Computed values

Formula; Space group; Case; Functional; Remark; Result; expt.
hafnium zirconate; P-4m2, no. 115; -1.5% biaxial strain parallel to (001); DFT (LDA); -; volume 10.4 Å³/atom; -
SbNbAs2F2; P-6m2, no. 187; -; PET-MAD-S 1.6 (machine-learned potential); doubtful: it includes the strain energy of another functional's geometry; energy of formation -0.77 eV/atom; -
aluminum orthotantalate; Cmc21, no. 36; at the lattice parameters of ScTaO4; DFT (PBE); doubtful; mean electron mass 1.08 m_e; -
wurtzite indium monoantimonide; -; under uniaxial strain of +1.5% in the [1-100] direction, other dimensions fixed; PET-OMAD-S (machine-learned potential); -; "energy relative to the unstrained cell 1.739 meV/atom; uniaxial stress, positive in tension 1.056 GPa"; -
SnPbO2Se; I4mm, no. 107; -; SevenNet-l3i5 (machine-learned potential); doubtful: it relaxed to a cell whose proportions differ from the given one's by over 8%; lowest optical phonon at the zone centre (negative if imaginary) -71.87 cm⁻¹; -
Bi2Pd2Ba; P4/mmm, no. 123; -; PET-OMat-S (machine-learned potential); -; lowest optical phonon at the zone centre (negative if imaginary) 11.76 cm⁻¹; -
Pb2LiZr; P4/nmm, no. 129; at the lattice parameters of ZrCuPb2; DFT (PBEsol); -; "mean distance to the nearest neighbour 2.878 Å; mean distance from the Li site to its 12 nearest neighbours 2.947 Å"; -
GaCuBr4; P2/m, no. 10; -; PBE+D3(BJ); -; energy of formation -0.75 eV/atom; -
w-aluminium nitride; -; -; DFT (LDA); -; lowest optical phonon at the zone centre (negative if imaginary) 238.8 cm⁻¹; -
VMoS4; -; sheet, in-plane uniaxial ε = +0.8%, ⊥ shortest lattice translation; PW91; -; density of states within about 0.2 eV of the Fermi level 0.523 states/eV per atom; -
Sn2CuAu; P3m1, no. 156; -; DFT (LDA); -; density of states within about 0.4 eV of the Fermi level 0.319 states/eV per atom; -
Mg6CdFeO8; P4/mmm; +1% biaxial strain in the (001) plane; DFT (PBE); -; "lattice constant a 4.424 Å; lattice constant c 8.584 Å; density 4.369 g/cm³; mean distance to the nearest neighbour 2.109 Å; shortest distance from Cd to its first shell of neighbours 2.212 Å; longest distance from Cd to its first shell of neighbours 2.286 Å"; -
GeSi5; P3m1, no. 156; at 3 GPa; DFT (PBEsol); -; "lattice constant a 3.836 Å; lattice constant c 9.382 Å; density 2.960 g/cm³; mean distance to the nearest neighbour 2.337 Å; shortest distance from Ge to its first shell of neighbours 2.361 Å; longest distance from Ge to its first shell of neighbours 2.381 Å"; -
NaSr2SiBr; P4mm; -; DFT (PBEsol); -; lowest optical phonon at the zone centre (negative if imaginary) 37.30 cm⁻¹; -
ZrHfSe4; -; sheet, in-plane uniaxial ε = -2.4%, ⊥ shortest lattice translation; GLLB-SC; -; hole mass (harmonic mean over directions) 0.195 m_e; -
TlCr2; I4/mmm, no. 139; +3% biaxial strain in (001), no Poisson relaxation; DFT (LDA); -; "density of states within about 0.2 eV of the Fermi level 1.047 states/eV per atom; mean Fermi velocity 2.771 10⁵ m/s"; -
SnGe3; P3m1; +1.5% shear strain between [1-100] and [11-20]; GFN1-xTB (tight binding); without LO-TO splitting; top optical phonon 240 cm-1; -
half-Heusler PdMnSb; -; non-spin-polarized; AM05; doubtful; density of states within about 0.4 eV of the Fermi level 2.492 states/eV per atom; -
SbNbS4; Cmmm, no. 65; -; SevenNet-0 (machine-learned potential); -; volume 23.9 Å³/atom; -
TiZr2HfO8; C222, no. 21; -; DFT (PBEsol); -; "lattice constant a 5.558 Å; lattice constant b 10.39 Å; lattice constant c 5.565 Å; density 5.546 g/cm³; mean distance to the nearest neighbour 2.004 Å; shortest distance from Zr to its first shell of neighbours 2.032 Å"; -
Ni2Pt3Co3; Pmm2, no. 25; -; PET-OMat-S (machine-learned potential); without LO-TO splitting; top optical phonon 230 cm-1; -
Zn7MgO8; Pm, no. 6; -; hybrid DFT (HSE06); -; computed band gap 2.65 eV; -
tin(II) oxide; Pmn21, no. 31; -; DFT (LDA); -; volume 17.7 Å³/atom; SnO (P4/nmm): volume 18.13 Å³/atom (296 K, diffraction)
ZnNi3B; Pm-3m, no. 221; -; DFT (PBE); -; "density 7.552 g/cm³; mean distance to the nearest neighbour 2.065 Å; lattice constant a 3.814 Å; mean distance from the B site to its 6 nearest neighbours 1.907 Å"; -
PbZnNa2O4; I-4m2, no. 119; at 3 GPa; DFT (PBEsol); -; volume 11.6 Å³/atom; -
CuCoFe2; P2/m, no. 10; +2.4% biaxial strain parallel to (001); EAM (force field); -; "energy relative to the unstrained cell 10.53 meV/atom; mean in-plane stress, positive in tension 5.608 GPa"; -
WReS3Se; -; sheet; DFT (PBEsol); -; "mean distance to the nearest neighbour 2.404 Å; height between the outermost atoms 3.450 Å; lattice constant a 3.128 Å; lattice constant b 5.479 Å; mean distance from the Re site to its 6 nearest neighbours 2.412 Å"; -
Be4Se3S; P-43m, no. 215; -; GFN1-xTB (tight binding); -; volume 16.4 Å³/atom; -
InAg2; Cm, no. 8; -; MACE-MPA-0 (machine-learned potential); -; volume 19.7 Å³/atom; -
AlGaSb2; P-4m2, no. 115; -; PET-OMAD-S (machine-learned potential); -; volume 28.8 Å³/atom; -
Al4GaYN6; Cm, no. 8; +0.5% biaxial strain parallel to (001); rev-vdW-DF2; doubtful; hole mass (harmonic mean over directions) 2.106 m_e; -
Sn2NiCu2Ag3; Pmm2, no. 25; -0.75% biaxial strain parallel to (001); r²SCAN+rVV10; -; density of states within about 0.2 eV of the Fermi level 0.332 states/eV per atom; -